First-principles data

## β-Fe2O5P
r2SCAN results
remark: not the ground state
lattice parameter a: 5.351 Å
cell length c: 12.52 Å
calculated density: 4.126 g/cm3
average nearest-neighbour interatomic distance: 1.728 Å
experiment: a = 5.336, c = 12.457 Å (293 K, diffraction); Fe2O5P (α, Pnma): density 4.039 g/cm³ (single crystal)